Formula, Symmetry, System, Functional, Remark, Result, lab value
orthorhombic Ni₂TaW₃, Fmm2, -, PBEsol, -, bulk elastic modulus 292 GPa, -
HfAgGa2, P4/mmm, -, HSE06, without LO-TO splitting, highest optical phonon frequency at Γ 197 cm⁻¹, -
tetragonal CNVZr, P4/nmm, -, MACE-MPA-0 (machine-learned potential), -, lowest ω_opt(Γ) (< 0 if imaginary) 106.2 cm⁻¹, -
tetragonal BaNaP, P4/nmm, -, PBEsol, without LO-TO splitting, highest optical phonon frequency at Γ 208 cm⁻¹, -
monoclinic Ge₄SSr₂Te₅, C2/m, -, MACE-MPA-0 (machine-learned potential), -, lowest ω_opt(Γ) (< 0 if imaginary) -114.8 cm⁻¹, -
rock-salt ZrC, Fm-3m, -, rev-vdW-DF2, without LO-TO splitting, highest optical phonon frequency at Γ 430 cm⁻¹, "zone-centre TO phonon = 13 THz (zone-centre optical mode, TO and LO not distinguished)"
cubic CdCl₃Cs, -, -, r²SCAN, -, volume per atom 29.0 Å³/atom, volume = 28.12 Å³/atom (diffraction)
ZrNi2Ge, P63/mmc, -, HSE06, -, calculated band gap E_g 0.00 eV, -
orthorhombic CaO₄VZn, Imma, -, PBEsol+DMFT, -, largest lasting magnetic moment of any d shell in the paramagnetic regime 0.972 Bohr magnetons; highest instantaneous on-site magnetic moment of the d electrons 1.545 Bohr magnetons, -
trigonal Cd₂MgS₂Te, P3m1, -, rSCAN, -, calculated lowest direct bandgap 0.558 eV, -
trigonal C₂MoSi₂W₃, P3m1, -, PET-OMat-S (machine-learned potential), -, volume per atom 12.9 Å³/atom, -
calcium titanate-type Al₂MgO₄, -, -, HSE06+BSE, -, electron–hole binding energy of the lowest direct excitonic state 0.634 eV; E_opt (first bright exciton) 6.492 eV; n(589 nm) with excitonic effects 1.758, "Al2MgO4 (spinel, Fd-3m): refractive index = 1.72 (visible light)"
InAl3PAs3, Pmm2, "-3% uniaxial strain along [010], other dimensions held", r²SCAN, -, static dielectric constant κ 10.8, -
half-Heusler GeHfPt, -, -, HSE06, -, calculated lowest direct bandgap 2.089 eV, -
monoclinic AlO₄Ta, C2/m, -, PBEsol, without LO-TO splitting, highest optical phonon frequency at Γ 938 cm⁻¹, -
CdO, F-43m, at 6 GPa, TPSSh, -, calculated band gap E_g 0.46 eV, CdO (Fm-3m) at ambient pressure: optical gap = 2.3 eV
hexagonal AgAlY, P6̄2m, -, LAK, -, volume per atom 22.2 Å³/atom, -
trigonal CaO₆PtW, P312, -, PET-OMAD-S (machine-learned potential), -, lowest ω_opt(Γ) (< 0 if imaginary) 107.4 cm⁻¹, -
tetragonal FH₂Na₃, I4/mmm, -, HSE06, -, ΔE_f -1.08 eV per atom, -
trigonal CuInS₂, P3m1, with the lattice vectors of YCuS₂, SevenNet-0+D3(BJ) (machine-learned potential), without LO-TO splitting, highest optical phonon frequency at Γ 307 cm⁻¹, unstrained CuInS2 (I-42d): highest zone-centre phonon = 328 cm⁻¹ (infrared spectroscopy)
rhombohedral CrF₆Zn, R3̄, -, PBEsol, -, calculated band gap E_g 0.00 eV, -
tetragonal CaMg₃N₄Rh₄, I4̄2m, -, PBEsol, -, ΔE_f -0.35 eV per atom, -
Cu2CrO2, P-3m1, -, HSE06, not the ground state, magnetic moment per atom 0.60 μ_B/atom, -
orthorhombic Al₃AsInP₃, Pmm2, -, r²SCAN, -, longest In bond length in the first coordination shell 2.533 Å, -